Simulation summary

GGA-PBEsol run on nickel orthosilicate (space group No. 227), sodium dopant on a silicon site (Na(Si)), 1 in 8 finished: net spin moment of the cell = 29 μB, largest spin moment on one atom = 1.571 μB
LDA run on Ta2NiS4 (space group No. 164), two-dimensional crystal, 1 layer finished: work function = 5.82 eV
PET-OMat-S (machine-learned potential) run on In3PAsSb (space group No. 25), neutral antimony on the arsenic site (Sb(As)) (site 1 of 2), 24-atom cell, from the pure elements finished: defect formation energy = 0.34 eV
r²SCAN run on (11-20) BaSbAsO6 surface (space group No. 149), 5.1 Å film finished: surface energy = 0.82 J/m2
HSE06 run on (0 1 0) Si3Ge2Sn surface (space group No. 8), 6.0 Å film, hydrogen-capped finished: calculated band gap = 1.96 eV
SevenNet-l3i5 (machine-learned potential) run on HfZr2TiO8 (space group No. 12), hydrogen dopant on an oxygen site (H(O)) (next to 1 Hf and 2 Zr), 1 in 24 finished: substitution energy = 4.72 eV
HSE06 run on (11-20) Sc2In3N5 surface (space group No. 160), 5.2 Å film finished: ionization energy = 4.95 eV
HSE06 run on iron trigallide (space group No. 136) finished: calculated widest gap near the Fermi level = 0.925 eV, calculated gap between filled and empty levels = 0.925 eV
rev-vdW-DF2 run on SnGe2 (space group I-4m2) finished: density of states within about 0.4 eV of the Fermi level = 0.077 states/eV per atom
optB88-vdW run on Ta5Ru6Pt (space group No. 71) finished: density of states within about 0.4 eV of the Fermi level = 0.632 states/eV per atom
GGA-PBEsol run on Cd4SSe3 (space group C2/m), (010) surface, 7.9 Å film (remark: doubtful: the gap is so narrow that the bands may be crossed or inverted) finished: calculated smallest direct gap = 0.078 eV
r²SCAN run on (1 0 0) Mg2CdSe2Te surface (space group No. 36), 13.0 Å film finished: ionization energy = 6.13 eV
HSE06 run on BaSrMgSi2O7 (space group No. 4) finished: density = 3.969 g/cm³, mean distance to the nearest neighbour = 1.815 Å, lattice constant a = 5.289 Å, lattice constant b = 8.128 Å, lattice constant c = 8.125 Å, β of the conventional cell = 90.82 °
LDA run on (1 0 1) MoRh3Zn2 surface (space group No. 123), 8.2 Å film (remark: doubtful: it includes the strain energy of another functional's geometry) finished: surface energy = 2.61 J/m2
vdW-DF3-opt1 run on WSnS4 (space group No. 59), two-dimensional crystal, 1 layer finished: density of states within about 0.2 eV of the Fermi level = 0.354 states/eV per atom
r²SCAN run on (1 0 0) BaAuIn2Si surface (space group No. 107), 6.9 Å film finished: work function = 3.61 eV
HSE06 run on PdPbF6 (space group No. 148), bromine dopant on a fluorine site (Br(F)), 1 in 24 finished: substitution energy = 1.81 eV
r²SCAN run on copper metasilicate (space group No. 51), chromium dopant on a copper site (Cr(Cu)), 1 in 6 (remark: not the ground state; doubtful: it includes the strain energy of another functional's geometry) finished: substitution energy = -2.03 eV
LDA run on AlB2N2P (space group I-4m2), (100) surface, 8.9 Å film finished: electron affinity = 4.24 eV
r²SCAN run on (11-20) Li6NCl3 surface (space group No. 164), 5.4 Å film finished: ionization energy = 3.26 eV
GGA-PBEsol run on La3NiCu3 (space group No. 2), iron dopant on a copper site (Fe(Cu)) (next to 2 Cu), 1 in 12 finished: density of states within about 0.4 eV of the Fermi level = 0.784 states/eV per atom
r²SCAN run on Sc2In2TeSe3 (space group No. 160) finished: hole mass (harmonic mean over directions) = 0.495 m_e, energy of mixing from ScInTe2 and ScInSe2 in the R3m structure = -2.165 meV/atom
GGA-PBEsol run on Sr3Zn2Sn4, film, in (110) orientation,, about 9 Å thick (on the ordered crystal's own axes) finished: density of states within about 0.2 eV of the Fermi level = 0.511 states/eV per atom
GGA-PBEsol run on CaCuIn2 (space group No. 63) finished: lattice constant a = 4.369 Å, lattice constant b = 10.61 Å, lattice constant c = 7.430 Å, density = 6.426 g/cm³, mean distance to the nearest neighbour = 2.764 Å, shortest distance between two atoms = 2.684 Å; vs lab value: a = 4.442, b = 10.68, c = 7.449 Å (diffraction, on the paper's own axes)
GGA-PBEsol run on lanthanum(III) selenide (space group No. 167) finished: volume = 32.4 Å³/atom
rev-vdW-DF2 run on (1 1 0) Rh4PdAl5 surface (space group No. 123), 4.2 Å film (remark: doubtful: it includes the strain energy of another functional's geometry) finished: surface energy = 2.04 J/m2
LC-ωPBE run on CaZnSbH (space group No. 160), tin dopant on an antimony site (Sn(Sb)), 1 in 8 (remark: doubtful: a missing or small moment may come from starting with too little spin, or none) finished: calculated widest gap near the Fermi level = 1.274 eV, calculated gap between filled and empty levels = 0.000 eV, net spin moment of the cell = 0.000 μB, largest spin moment on one atom = 0.000 μB
HSE06 run on (0 0 1) sodium hydrogen difluoride surface (space group No. 58), 10.3 Å film finished: ionization energy = 9.75 eV
SOGGA run on La2IrIn8 (space group No. 123), neutral native indium interstitial (In(i)), 33-atom cell, from the pure elements (remark: doubtful: it includes the strain energy of another functional's geometry) finished: defect formation energy = 0.63 eV
r²SCAN run on NiAs-type AlP (space group P63/mmc), Si substituting for P, 6.25% Si finished: lattice constant a = 3.622 Å, lattice constant c = 5.672 Å, mean distance from the doped site to its 6 nearest neighbours = 2.569 Å, change in volume per atom = 0.833 %
PBEsol+SOC run on (0 0 1) TmAu2 surface (space group No. 139), 4.5 Å film finished: net moment = 0.38 μB/atom
r²SCAN run on (1 0 0) CaCo2As2 surface (space group No. 129), 8.1 Å film (remark: doubtful) finished: work function = 3.96 eV